Simulation summary

At the HISS level, the (10-11) facet of hexagonal TiAg2 (P6/mmm) (slab thickness = 4.5 Å) shows an electronic density of states near the Fermi level (within about 0.2 eV) of 0.478 states/eV per atom.
At the HISS level, the (11-20) surface of KGdS2 (R-3m) (8.1 Å film) (remark: doubtful: it includes the strain energy of another functional's geometry) shows a surface energy γ of 0.74 J m⁻².
According to DFT-r2SCAN, Ti substituting for Zr in Zr2MoFe3 (R-3m) (1 in 12) has an electronic density of states near the Fermi level (within about 0.4 eV) of 0.715 states/eV per atom, a spin polarization ratio near the Fermi energy of 0.11 %, a net spin magnetic moment per cell of 0.370 μ_B and a largest local magnetic moment (spin contribution) of 2.517 μ_B.
According to B1WC, a neutral Ge vacancy (site 1 of 2) in tetragonal ScGe2TaO8 (I-4m2) (24-atom supercell) (remark: doubtful: differences from other cells or methods may come from unequal k-meshes, smearings or other settings) has a largest local magnetic moment (spin contribution) of 0.716 μ_B.
According to DFT-PBEsol, monoclinic ordered Na0.75Li0.25HSe (P2) has a Hill shear modulus of 3.32 GPa, an isotropic Young's modulus in the Voigt–Reuss–Hill (VRH) scheme of 9.15 GPa, a highest Γ-point phonon frequency of the simulation cell of 2278 cm-1, a Poisson's ratio (Hill) of 0.379, a vL (polycrystal) of 2.643 km/s and a polycrystalline shear wave velocity of 1.168 km/s.
At the DFT-PBEsol level, the (10-10) facet of trigonal V2W7 (P-3m1) (slab thickness = 7.6 Å) shows an electronic density of states near the Fermi level (within about 0.2 eV) of 0.854 states/eV per atom.
According to HSE12s+SOC, Heusler HfNi2Al (Fm-3m) has a calculated bandgap energy of 0.00 eV. In experiments on HfNi2Al (Fm-3m), the band gap is 0 eV (a metal, no gap).
At the DFT (LDA) level, monoclinic Cs6Li9S2Br13 (Cm) (near configuration) (remark: doubtful: it includes the strain energy of another functional's geometry) shows a pair association energy (negative favors association) of -2.636 eV.
According to DFT-HSE06, Cl-site Br in trigonal TlCoBiCl6 (P312) (1-in-18 replacement) has a calculated largest spacing between adjacent energy levels near the Fermi level of 3.937 eV, a calculated ε(lowest unoccupied) − ε(highest occupied) of 3.937 eV, a net spin magnetic moment per cell of 9 μ_B and a largest local magnetic moment (spin contribution) of 2.735 μ_B.
According to GAM, Se-site N (site 4 of 5) in a sheet of ordered PtS0.75Se1.25 (10% N doping) (remark: doubtful) has a work function φ of 5.12 eV.
According to HLE16, orthorhombic ordered K0.5Na0.25Li0.25AgI2 (P222) has a direction-averaged hole mass mh (harmonic mean) of 0.917 mₑ.
According to v2-sregTM, a two-dimensional (2D) nanosheet of monoclinic TaMn2S6 (C2/m) (number of layers: 1) (remark: doubtful: the k-mesh, or the interpolation on it, may be too coarse) has a magnetic moment per atom of 0.58 μB per atom.
At the r2SCAN+D3(BJ)-ATM level, a neutral Pd-on-Ge antisite (site 2 of 3) in tetragonal Y2Pd3RhGe4 (P-4m2) (vs. pure elements, 40 atoms/cell) shows a ΔEf of -0.26 eV.
At the rev-vdW-DF2 level, a neutral Sr-on-Ca antisite in tetragonal Sr2CaCu2 (P4/mbm) (30-atom supercell) shows an electronic density of states near the Fermi level (within about 0.4 eV) of 0.634 states/eV per atom.
At the DFT-r2SCAN level, orthorhombic ordered Mg0.375Cd0.375Zn0.25O (Amm2) shows a lattice constant a of 3.142 Å, a unit-cell parameter b of 6.325 Å and a c of 17.72 Å.
At the DFT-HSE06 level, tetragonal ErAu2Sn (I4/mmm) shows a magnetic moment per atom of 0.76 μB per atom.
At the r2SCAN+D3(BJ)-ATM level, the (110) facet of monoclinic VAlO3 (P2_1/m) (slab thickness = 10.4 Å) (remark: not the ground state) shows an E_vac − E_CBM of 4.01 eV.
According to DFT-PBEsol, the (100) facet of orthorhombic Sr2GdO4 (Pbam) (slab thickness = 15.3 Å) has a calculated bandgap energy of 0.00 eV.
According to DFT-PBEsol, a slab model of the (010) surface of KCNS (around 13 angstroms thick, outermost sulfur swapped out for tellurium) has an E_vac − E_CBM of 2.02 eV.
At the PET-OMat-S (machine-learned potential) level, Al-site Cd in tetragonal MgAg6Al (P4/mmm) (1-in-4 replacement) shows a substitution energy E_sub of 0.05 eV.
According to DFT-HSE06, a neutral B interstitial in W2IrPt (P4/mmm) (36-atom cell, from the pure elements) (remark: doubtful: it includes the strain energy of another functional's geometry) has a ΔEf of 0.61 eV.
According to DFT (LDA), the (100) surface of Ca2Al3 (Fdd2) (10.1 Å film) (remark: doubtful: it includes the strain energy of another functional's geometry) has a surface energy γ of 1.00 J m⁻².
According to DFT-HSE06, a slab model of the (100) surface of La2Pd2Ge (with a thickness of about 11 Å, orientation given in the ordered crystal's own axes) (remark: doubtful) has a work function φ of 2.59 eV.
At the PET-OMAD-S (machine-learned potential) level, the (110) facet of tetragonal Pd5Ag4Zn (P4/mmm) (slab thickness = 6.0 Å) shows a surface energy γ of 1.44 J m⁻².
According to DFT-HSE06, monoclinic MgCdZnTe3 (C2) has a calculated bandgap energy of 2.24 eV.
According to DFT-HSE06, Cs-site Ba in monoclinic Cs2NiP2S6 (P2_1/c) (1-in-8 replacement) has a calculated ε(lowest unoccupied) − ε(highest occupied) of 1.729 eV, a net spin magnetic moment per cell of 7 μ_B and a largest local magnetic moment (spin contribution) of 1.596 μ_B.
According to SevenNet-0 (machine-learned potential), a neutral O vacancy (next to 4 Sc) in orthorhombic SrSc2O4 (Cmcm) (vs. pure elements, 42 atoms/cell) has a ΔEf of 7.19 eV.
At the DFT-PBEsol level, Zn-site Ga (8-fold site) in orthorhombic Ca2Ag4Zn3Al (C222) (1-in-9 replacement) (remark: doubtful) shows an electronic density of states near the Fermi level (within about 0.4 eV) of 0.407 states/eV per atom.
According to DFT-r2SCAN, a neutral Cu vacancy in monoclinic YCuSe2 (P2_1/c) (vs. pure elements, 32 atoms/cell) has a ΔEf of 0.40 eV.
According to r2SCAN+rVV10, the (100) facet of monoclinic Pb3SSeTe (C2/m) (slab thickness = 19.5 Å) has a calculated bandgap energy of 0.69 eV.
According to PET-OMat-S (machine-learned potential), LiTaCoAl (F-43m) has a formation enthalpy of -0.33 eV/atom.
At the DFT-r2SCAN level, Ga-site Co in wolframite-type GaTaO4 (1-in-4 replacement) shows a lattice constant a of 4.566 Å, a unit-cell parameter b of 5.538 Å, a c of 4.958 Å, a mean distance between the dopant and its 6 nearest neighbours of 1.931 Å and a lattice volume change on a per-atom basis of -1.447 %.